1. La₂AlGe₂ (C2/c): r2SCAN states at the Fermi level per eV per atom of its element (La 5d) 0.72, states at the Fermi level per eV per atom of its element (La 4f) 0.066, states at the Fermi level per eV per atom of its element (Al 3p) 0.19, states at the Fermi level per eV per atom of its element (Ge 4s) 0.029, states at the Fermi level per eV per atom of its element (Ge 4p) 0.22
2. SrPt₂Cd₄ (P4₂/mnm): r2SCAN elastic constant (C11) 100 GPa, elastic constant (C12) 60.1 GPa, elastic constant (C13) 72.7 GPa, elastic constant (C33) 126 GPa, elastic constant (C44) 27.5 GPa, elastic constant (C66) 25.6 GPa
3. Ta₄Al₅ (I4/mmm): r2SCAN states at the Fermi level per eV per atom of its element (Ta 5d) 0.52, states at the Fermi level per eV per atom of its element (Al 3p) 0.13
4. HfCu₂Zn₃ (P6/mmm): r2SCAN nearest neighbours (Zn–Zn) 2.46 Å, nearest neighbours (Cu–Zn) 2.49 Å, nearest neighbours (Hf–Cu) 2.84 Å
5. Y₁₂Co₅Al (Immm): r2SCAN states at the Fermi level 0.66 per eV per atom
6. Li3USn2Se6 (C2/m): r2SCAN electron density of states mass 6.3 m_e, effective density of conduction states at 300 K 4e+20 per cm³, distance to the next conduction band of its spin 0.01 eV, hole mass 0.78 m_e, hole density of states mass 1.4 m_e, effective density of valence states at 300 K 4.3e+19 per cm³
7. CaMg₂In₈ (C2/m): r2SCAN width of hyperbolic range 0.00 eV, mean interband ε2 from 800 to 2500 nm 86
8. Hf₂FePt (P4/mmm): r2SCAN bulk modulus 170 GPa
9. Bi₃CuO₆ (P2₁): r2SCAN Neel temperature 107 K, mean field temperature 261 K, Curie Weiss temperature -199 K, magnon bandwidth 363 meV, fastest magnon speed 140 km/s, slowest magnon speed 22 km/s
10. NaTlFeCl₅ (C2/c): r2SCAN+U+rVV10 band centre from the valence band top (filled shells, Cl 3p) -1.86 eV
11. PdAu₅Ga₄ (C2/m): r2SCAN states at Fermi level with spin-orbit coupling 0.35 per eV per atom
12. Rb₂Li₂ZrS₄ (C2/m): HSE06 calculated least direct gap 2.26 eV, calculated band gap with spin-orbit coupling 2.25 eV
13. PbAc3Ga5O14 (P321): r2SCAN mean Bader basin volume (Pb) 13.4 Å³, mean Bader basin volume (Ga) 8.6 Å³, mean Bader basin volume (Ac) 22.0 Å³, mean Bader basin volume (O) 14.6 Å³
14. C14H14N2Na2O5 (Pc): r2SCAN+rVV10 electrons per atom (filled shells, H 1s) 0.6, band centre from the valence band top (filled shells, H 1s) -6.61 eV
15. La₄IrGe₂ (C2/m): r2SCAN (remark: metallic, and in good metals electrons carry most of the heat) bulk over shear modulus 2.26, longitudinal sound speed 3.55 km/s, transverse sound speed 1.87 km/s, mean sound speed 2.09 km/s, Debye temperature 205 K, minimum lattice thermal conductivity 0.44 W/(m K)
16. NaN₃ (R3̄m): r2SCAN mean Bader charge (Na) 0.89 e, mean Bader charge (N) -0.30 e
17. Cr12BP3 (P1): r2SCAN magnetic moment 0.01 μB per atom
18. wurtzite GaN (P63mc): r2SCAN field gradient Vzz (Ga) 0.54 ×10²¹ V/m², field gradient's asymmetry (Ga) 0.00, quadrupole coupling size (Ga) 2.22 MHz, highest NQR line (Ga) 1.11 MHz, field gradient Vzz (N) 0.081 ×10²¹ V/m², field gradient's asymmetry (N) 0.00; vs observed: quadrupole coupling 2.8 MHz (for Ga, for ⁶⁹Ga, by nuclear magnetic resonance, on a polycrystal)
19. Pb(PF₆)Br (P1): r2SCAN shifted to the HSE06 gap refractive index at 589 nm (nearly perpendicular to the ab plane) 1.60, refractive index at 589 nm (at 8° from a) 1.82, refractive index at 589 nm (perpendicular to the ac plane) 1.89
20. LaIrGe (Pnma): r2SCAN calculated band gap 0.00 eV; vs observed: LaIrGe (tI12 (LaPtSi), I41md): band gap 0 eV (a metal, no gap)
21. Ir₂Al₈Ge (C2/m): r2SCAN elastic constant (C11) 253 GPa, elastic constant (C12) 92.5 GPa, elastic constant (C13) 74.1 GPa, elastic constant (C22) 191 GPa, elastic constant (C23) 84.3 GPa, elastic constant (C33) 285 GPa
22. Er₃Pt₄ (R3̄): r2SCAN absorption of a small sphere in water (400 to 700 nm) 16 μm²/μm³, absorption of a small sphere in water (700 to 1350 nm) 4.7 μm²/μm³
23. LaY₃Pd₁₂ (P4/mmm): r2SCAN interband ε2 (0.5 eV) 6.2, interband ε2 (0.75 eV) 1.9, interband ε2 (1 eV) 1.2, interband ε2 (1.25 eV) 3.1, interband ε2 (1.5 eV) 11, interband ε2 (2 eV) 13
24. Rb₃CePu₂S₆ (C2/m): r2SCAN+rVV10 sizes of spin moments (with spin-orbit coupling, Ce) 1.01 μB, sizes of spin moments (with spin-orbit coupling, Pu) 4.56 μB, net spin moment (with spin-orbit coupling) 10.68 μB per formula unit